| formula | space group | system | theory | remark | result | observed |
|---|---|---|---|---|---|---|
| Cu2BeSiTe4 | I-42m | temperature: 600, bands: hse06, doping: 19 | r2SCAN's bands fitted to HSE06's (with spin-orbit coupling) | - | E_g used (HSE06+SOC, < 0 for band overlap) 0.62 eV | - |
| Fe2Ga2Sb2O9 | Pbam | - | Boltzmann equation in r2SCAN+U | without scattering by spins | κ_lat anisotropy ratio (max/min) at 300 K from BTE calculations using r2SCAN with a Hubbard U correction 1.27; smallest principal value of the lattice thermal conductivity tensor at 300 K from the Boltzmann transport equation with r²SCAN+U 3.61 W m-1 K-1; r2SCAN+U BTE lattice thermal conductivity κ_lat at 300 K, averaged over x, y and z 4.00 W m-1 K-1 | - |
| Mg2CdO3 | P-3m1 | - | DD-RSH-CAM with spin-orbit coupling | - | computed electronic band gap 4.98 eV | - |
| CuAu-ordered GaAlAs2 | - | wavelength: 248 | HSE | - | HSE06 refractive index at 248 nm 3.76; birefringence Δn (λ = 248 nm, HSE06 bands) 0.048 | - |
| Ti2VO5 | C2/c | temperature: 300 | Boltzmann equation in PET-OMat, on a structure that the potential relaxed and DFT didn't | - | mean relative phonon linewidth at 300 K (BTE, machine-learning potential) 2.64 %; MLIP-BTE fraction of phonon thermal conductivity arising from intermode tunneling at 300 K 9.67 %; proportion of heat-carrying phonon scattering due to 4-phonon interactions at 300 K (Peierls-Boltzmann equation, machine-learning force field) 6.5 %; Λ_50 at 300 K (phonon BTE, MLIP) 34.1 nm | - |
| K10Co4O9 | P1 | - | r2SCAN+U | - | compression modulus 37 GPa | - |
| ScZr2Te4 | C2/m | - | r2SCAN+rVV10 | - | computed electronic band gap 0.00 eV | - |
| CrFe14Si | Cmmm | - | r2SCAN+DMFT at 600 K with a fixed double counting | - | relative resistivity variation (assumed scattering rate 1/τ → 0.1/τ) 9 %; paramagnetic PF (DMFT, 600 K) 0.2 μW/(cm K²); electronic thermal conductivity κ_e in the paramagnetic state at 600 K from DMFT 16.3 W m-1 K-1 | - |
| Sc3AsTe3 | P21/m | - | HSE | without scattering by electrons | 300 K lattice thermal conductivity (LTC) along a from the Peierls–Boltzmann equation using HSE06 2.76 W m-1 K-1; b-axis lattice thermal conductivity at 300 K (HSE06, phonon BTE) 5.38 W m-1 K-1; lattice thermal cond. κ_latt ∥ c (T = 300 K, HSE06, Boltzmann eq.) 2.85 W m-1 K-1; κ_L,avg (300 K, isotopically pure, BTE, HSE06) 3.73 W m-1 K-1; κ_ph at 300 K along the most thermally conductive direction, from the BTE at the HSE06 level 5.38 W m-1 K-1 | - |
| TbNi6Ge4 | R-3m | - | r2SCAN, at 300 K with vibrations | - | vibrationally corrected r²SCAN volume at 300 K 13.52 A^3/atom | - |
| Cu5Cr2O10 | P-1 | - | Boltzmann equation in r2SCAN+U | without scattering by spins | κ_lat anisotropy ratio (max/min) at 300 K from BTE calculations using r2SCAN with a Hubbard U correction 1.90; smallest principal value of the lattice thermal conductivity tensor at 300 K from the Boltzmann transport equation with r²SCAN+U 2.11 W m-1 K-1; average κ_lat (r2SCAN+U, 300 K) 2.79 W m-1 K-1 | - |
| WRu3 | P-6m2 | - | r²SCAN | - | E_form 0.08 eV atom⁻¹ | - |
| Ti3InC4 | Pm-3m | - | r²SCAN | - | volume 11.0 A^3/atom | - |
| Hf2CuGe4 | Cmcm | (021) surface | r²SCAN | - | vacuum work function 4.60 eV | - |
| SrIn2O4 | Pnma | - | strained cells' stresses (r2SCAN) | - | AMSET input longitudinal modulus 242 GPa | - |
| Nb3Al2(100) slab | P4/mbm | - | r²SCAN | - | vacuum work function 3.93 eV | - |
| YNbO2(SeO3)2 | P21/c | - | Boltzmann equation in r2SCAN | - | coherence fraction κ_C/(κ_P + κ_C) at 300 K from r2SCAN BTE calculations 42.48 %; anisotropy factor κ_lat(max)/κ_lat(min) at T = 300 K from the BTE with the r2SCAN meta-GGA 1.62; minimum over directions of the lattice thermal conductivity κ_l at 300 K from r2SCAN Boltzmann transport 0.73 W m-1 K-1; ⟨Γ/ω⟩ (phonon BTE, r2SCAN, 300 K) 4.71 % | - |
| NaCd2InTe4 | I-42m | - | r2SCAN+rVV10 | - | theoretical density 5.03 g/cc; energy above the lowest-energy combination of other phases 25 meV/atom; crystal binding energy relative to isolated atoms 2.64 eV atom⁻¹ | - |
| Pb2Y2O7 | Fd-3m | - | r²SCAN | - | theoretical density 7.70 g/cc; energy above the lowest-energy combination of other phases -34 meV/atom; crystal binding energy relative to isolated atoms 5.36 eV atom⁻¹ | - |
| L21 Cu2TiAl(331) slab | - | - | r²SCAN | - | surface energy γ 2.06 J/m2 | - |
| ZrMo7(201) slab | P4/mmm | - | GGA-PBEsol | - | surface energy γ 3.14 J/m2 | - |
| Y5AsS4 | Immm | - | r2SCAN with the coupling to phonons | - | r2SCAN electronic specific heat coefficient γ, including any spin-orbit correction 15.04 mJ/(mol K²) | - |
| YbSe2 | P4/nmm | - | r²SCAN | - | compression modulus 66 GPa | - |
| AgAlCl4 | I-4 | - | r2SCAN+rVV10 | - | magnetization M 0.00 μB per atom | - |
| Zn2Si2BiAs3 | C2 | - | strained cells' stresses (r2SCAN) | - | AMSET input longitudinal modulus 121 GPa | - |
| CsTh3Te6 | P-31m | - | r2SCAN+rVV10 | - | E_form -1.36 eV atom⁻¹ | - |
| AgGaTe2 | I-42d | temperature: 300 | Boltzmann equation in PET-MAD, on a structure that the potential relaxed and DFT didn't | - | mean LTC at 300 K (phonon Boltzmann equation, machine-learned force field) 2.35 W m-1 K-1; largest principal value of the lattice thermal conductivity tensor at 300 K (machine learning interatomic potential, phonon BTE) 2.38 W m-1 K-1; lowest directional lattice thermal conductivity at 300 K from the Boltzmann transport equation with a machine-learning interatomic potential 2.29 W m-1 K-1; anisotropy factor κ_lat(max)/κ_lat(min) at T = 300 K from the BTE with MLIP force constants 1.04; mean phonon thermal conductivity κ_ph at 300 K for isotopically pure material (Boltzmann transport, machine-learned force field) 2.37 W m-1 K-1; mean relative phonon linewidth at 300 K (BTE, machine-learning potential) 2.24 % | thermal conductivity = 1 W/(m K) (chalcopyrite, 300 K) |
| Na6Ni3MnSb2O12 | P2 | - | r2SCAN+U | - | E_form -1.78 eV atom⁻¹ | - |
| HfTiSb | Pnma | - | r²SCAN | - | magnetization M 0.00 μB per atom | - |
| Ba2ZnTeO6 | Fm-3m | - | r2SCAN0 | - | computed electronic band gap 4.16 eV | Ba2ZnTeO6 (12-layer polytype, R-3m): band gap = 3.52 eV (powder, UV-visible absorption) |
| NbW3 | Fm-3m | - | the bands' velocities (r2SCAN, with PBEsol's spin-orbit correction) | - | unscreened free-carrier plasma energy (r2SCAN meta-GGA, any SOC correction included) 6.78 eV | - |
| Sc6SbO12 | R-3 | - | Meep, on r2SCAN | - | polarization extinction ratio (PER) of the wire grid at 248 nm 1.8 dB; wire-grid transmittance T at λ = 248 nm 94 % | - |